Computed values

Compound & Symmetry & System & Theory & Remark & Result & experiment \\
\hline
CrNbO4 & I41md & - & DFT-PBE & - & largest on-site spin moment 2.741 μB & - \\
HfSiO4 & Cmmm & -2.4% biaxial strain in the (100) plane & DFT-PBE & - & E$_{strain}$ 20.54 meV atom⁻¹; average in-plane stress (tensile positive) -13.55 GPa & - \\
LiMg & P-6m2 & +1.5% biaxial strain in the (10-10) plane & DFT-PBEsol & - & computed VBM–CBM gap 0.0 eV & - \\
H2 Li2 O5 Se1 & P2$_1$ & -0.8% [001] uniaxial strain & MACE-MPA-0 (machine-learned potential) & - & atomic volume 12 Å³/atom & unstrained H2 Li2 O5 Se1 (P21): volume 11.30 Å³/atom (293 K, diffraction) \\
Al3 As3 Mn6 Zr1 & P$\bar{6}$m2 & under biaxial strain of +1.5% in the (0001) plane & DFT-PBEsol & - & net magnetic moment μ 0.9 μB/atom & - \\
Sn5Ge2Si3 & R3m & +1.5% uniaxial strain along [0001] & DFT-PBE & - & unit cell dimension a 4.308 angstrom; unit cell dimension c 54.20 angstrom; crystal density 4.705 g/cm^3; average distance from each atom to its closest neighbor 2.568 angstrom; shortest Sn–neighbor distance in the first coordination shell 2.643 angstrom; longest Sn bond length in the first coordination shell 2.908 angstrom & - \\
Ge1 O7 Si2 Zn1 & C2 & - & rigid-ion Morse (force field) & - & modulus of rigidity (Hill average) 80.68 GPa; VRH Young's modulus 210.5 GPa & - \\
tin & Fm$\bar{3}$m & - & DFT-PBEsol & - & near-Fermi-level density of states (DOS, window half-width ≈ 0.2 eV) 0.528 states/eV per atom; Fermi velocity averaged over the Fermi surface 14.97 10⁵ m/s & - \\
cadmium pyrovanadate & C2/m & under biaxial strain of -1.2% in the (001) plane & DFT-PBE & - & atomic volume 14 Å³/atom & unstrained Cd2V2O7 (P-1): volume 12.79 Å³/atom (296 K, diffraction) \\
H2 K1 Na1 O2 & Pm & - & DFT-PBE & doubtful: it includes the strain energy of another functional's geometry & heat of formation -1.3 eV/atom & - \\
Al1 B2 N2 P1 & P3m1 & - & MACE-MPA-0 (machine-learned potential) & without LO-TO splitting & highest phonon wavenumber at q = 0 (without LO–TO splitting) 929 1/cm & - \\
Al2 As2 Ga1 P1 & P3m1 & under biaxial strain of +1.5% in the (0001) plane & CHGNet 0.3.0+D3(BJ) (machine-learned potential) & - & E$_{strain}$ 2.170 meV atom⁻¹; average in-plane stress (tensile positive) 1.021 GPa & - \\
Pb1 S1 Se1 Zn1 & P3m1 & at p = 2 GPa & DFT-PBE & - & relative volume change -4.754 % & - \\
Co1 Dy1 Eu1 Ge2 & C2/m & - & PBE+U & - & atomic volume 22 Å³/atom & - \\
Se1 Sn2 Te1 & Pmc2$_1$ & constrained to the Ge$_2$TeSe lattice & DFT (LDA) & - & near-Fermi-level density of states (DOS, window half-width ≈ 0.4 eV) 0.137 states/eV per atom & - \\
C6 Si5 Zr1 & P31m & - & DFT-PBEsol & - & atomic volume 11 Å³/atom & - \\
Nb1 O6 Pb2 Zr1 & P4/mmm & input space group Pmmm, No. 47 & DFT-r2SCAN & - & near-Fermi-level density of states (DOS, window half-width ≈ 0.2 eV) 0.366 states/eV per atom; relative energy vs. the P4/mmm polymorph 0.00 meV atom⁻¹ & - \\
Ge1 O8 Zr3 & Immm & +1% [010] uniaxial strain & DFT-PBE & - & E$_{strain}$ 1.191 meV atom⁻¹; uniaxial stress σ (positive in tension) 3.437 GPa & - \\
LaRh3B2 & P6/mmm & - & DFT-r2SCAN & - & heat of formation -0.7 eV/atom & - \\
Pd4Se3S5 & R3 & - & DFT-r2SCAN & - & unit cell dimension a 8.575 angstrom; unit cell dimension c 10.43 angstrom; crystal density 6.173 g/cm^3; average distance from each atom to its closest neighbor 2.276 angstrom; shortest Se–neighbor distance in the first coordination shell 2.213 angstrom; longest Se bond length in the first coordination shell 2.213 angstrom & - \\
antimony sulfide & R$\bar{3}$m & +1.5% (0001) biaxial strain, out-of-plane dimension fixed & DFT (LDA) & - & lowest optical phonon frequency at Γ (imaginary shown as negative) 59.53 1/cm & - \\
Al1 Ga5 P6 & Cm & - & DFT-PBE & - & average distance from the P site to its 4 nearest neighbors 2.384 angstrom & - \\
Pt6GeSi2 & P-6 & - & revPBE & - & near-Fermi-level density of states (DOS, window half-width ≈ 0.2 eV) 0.202 states/eV per atom & - \\
Cu2 In3 & C2/m & - & r2SCAN+D3(BJ) & - & heat of formation 0.1 eV/atom & - \\